Cr3C2 (space group R-3c, rhombohedral) | MACE-MPA-0 (machine-learned potential) | mean atomic volume 9.1 A^3/atom [observed: Cr3C2 (Pnma): volume 8.98 Å³/atom (diffraction)]
RbK2P (space group Fm-3m) | PET-MAD-S 1.6 (machine-learned potential) | G_Hill 6.78 GPa | E_Hill 18.11 GPa | elastic stiffness constant C11 21.88 GPa | elastic stiffness constant C12 16.56 GPa | elastic stiffness constant C44 12.44 GPa | ν_H 0.335
Hf3ZrTi2N6 (space group P4/mmm, tetragonal) | DFT (LDA) | mean density of states in a window of roughly ±0.4 eV centred on E_F 0.392 states/eV per atom
SrMg2ScAu4 (space group R-3m), neutral Au-on-Mg antisite, 32-atom cell | SOGGA | mean density of states in a window of roughly ±0.4 eV centred on E_F 0.509 states/eV per atom